PET-OMAD-S (machine-learned potential) predicts that Ag3TlZrS4 in P-43m has a lowest optical phonon frequency at Γ (imaginary shown as negative) of 41.21 1/cm. vdW-DF3-opt2 predicts that CrGa12 in Im-3, #204 has a density of states within about 0.4 eV of the Fermi energy of 0.418 states/eV per atom. PBEsol predicts that RbKMoCl4Br2 in C2 (+1.2% uniaxial strain along [001]) has a density of states within about 0.2 eV of the Fermi energy of 0.588 states/eV per atom, an electron spin polarization in an energy window around EF of 100 %, a maximum local spin moment of 1.424 Bohr magnetons, an energy relative to the unstrained structure of 0.233 meV atom⁻¹ and a uniaxial stress (+ tensile, − compressive) of 0.192 GPa. r²SCAN+rVV10 predicts that ScIn3C3 in P6_3/mmc, #194 (lattice fixed to that of ScGa3C3) has an electron band mass of 0.62 m₀. r2SCAN gives Ru5Co2Ni5 in C2/m (on the lattice of Fe5Co2Ni5) a net spin moment of 0.4 μ_B/atom. rVV10 gives Fe5B2 in Cmmm, #65 a density of states within about 0.2 eV of the Fermi energy of 0.628 states/eV per atom, an electron spin polarization in an energy window around EF of -7.44 %, a maximum local spin moment of 2.441 Bohr magnetons, an E_MCA (positive: easy axis, negative: easy plane) of -0.063 meV atom⁻¹, a magnetocrystalline anisotropy constant K (K > 0 for an easy axis) of -1.041 MJ/m³ and an element-resolved orbital moment for the most magnetic element of 0.029 Bohr magnetons. PET-MAD-S 1.6 (machine-learned potential) gives TlLiHgTe2 in I-4m2, #119 a V/N of 30 Å³/atom. vdW-DF2 gives AsSeCl in P2_1/m, #11 a V/N of 28 Å³/atom. r2SCAN gives TaNbW6 in P4/mmm, #123 ((001) plane strained biaxially by +2%) a V/N of 17 Å³/atom. SevenNet-0 (machine-learned potential) gives Ge2H6O2Te in Cmcm, #63 (remark: doubtful: it includes the strain energy of another functional's geometry) a formation energy per atom of 0.0 eV per atom. PBEsol predicts that TiRuO3 in R3c, #161 has an electron band mass of 0.88 m₀. PBEsol predicts that CuSn2Sb3 in Cc (at 1 GPa) has a density of states within about 0.4 eV of the Fermi energy of 0.168 states/eV per atom. TASK gives C6H8O4 in P1 (at 2 GPa) (remark: doubtful) a directionally averaged hole effective mass (harmonic mean) of 3.906 m₀. r2SCAN gives SrV2MoO8 in C2/m, #12 ((010) plane strained biaxially by -1.5%) a longest center-to-vertex distance in the Mo coordination polyhedron of 1.982 Å and an εzz (z normal to the (010) plane) of 1.609 %. r²SCAN+SOC gives BaCuZnGe2 in I-4m2, #119 a V/N of 21 Å³/atom. HSE06 gives MgPtNiIn in F-43m, #216 (external pressure of 4 GPa) a calculated electronic band gap of 0.0 eV. PBEsol predicts that MgMn2GeO6 in R3, #146 (remark: not the ground state) has a net spin moment of 0.8 μ_B/atom. HSE06 predicts that La2CdPtO6 in R-3, #148 has a calculated electronic band gap of 3.5 eV. HSE06 gives Rb2CdGe in Cmcm a formation energy per atom of -0.1 eV per atom. r2SCAN gives Cd2HgZnS4 in Pm, #6 ((001) plane strained biaxially by +3%) an a of 6.878 Å, a b-axis length of 4.185 Å, a c of 6.862 Å, a theoretical density of 5.205 g cm⁻³, an average nearest-neighbor distance of 2.467 Å and a smallest first-neighbour distance of mercury of 2.560 Å. PBEsol+DMFT gives Co3Si in Pm-3m, #221 a maximum dynamically screened moment of a d shell in the paramagnetic state of 0.474 Bohr magnetons, a largest instantaneous d-shell magnetic moment of 1.497 Bohr magnetons and a QP mass enhancement of 1.831. LDA gives HfZrTi2Pd4Cu4Ga4 in I-42m, #121 a calculated electronic band gap of 0.0 eV. DD-RSH-CAM predicts that trilithium tantalate in I-43m, #217 has a calculated minimum direct band gap of 7.912 eV. In experiments on Li3TaO4 (alloy, Fm-3m), the smallest direct gap is 4.95 eV (diffuse reflectance). r2SCAN predicts that HgZn3SeTe3 in Amm2, #38 has a directionally averaged hole effective mass (harmonic mean) of 0.170 m₀. TM predicts that BeMnO2 in I-42d, #122 (remark: not the ground state) has a V/N of 10 Å³/atom. r2SCAN gives SnSi7 in I-42m, #121 (lattice fixed to that of GeSi7) a calculated minimum direct band gap of 0.722 eV. PBEsol predicts that Cs2NaSbO4 in I-4, #82 (external pressure of 0.5 GPa) has a V/N of 21 Å³/atom. PET-MAD-S 1.6 (machine-learned potential) gives Sn3Pb6Si5 in R3m, #160 a V/N of 32 Å³/atom. B3LYP gives K2LiAs in Cmcm, #63 a calculated minimum direct band gap of 2.070 eV. vdW-DF3-opt1 predicts that Ru2Al3Ga in C2 has a V/N of 14 Å³/atom. WC predicts that BaMgAg in P4/nmm has a formation energy per atom of -0.3 eV per atom. r2SCAN predicts that In2Ga2GeO8 in C2/m, #12 ((001) plane strained biaxially by -1%) has a V/N of 12 Å³/atom.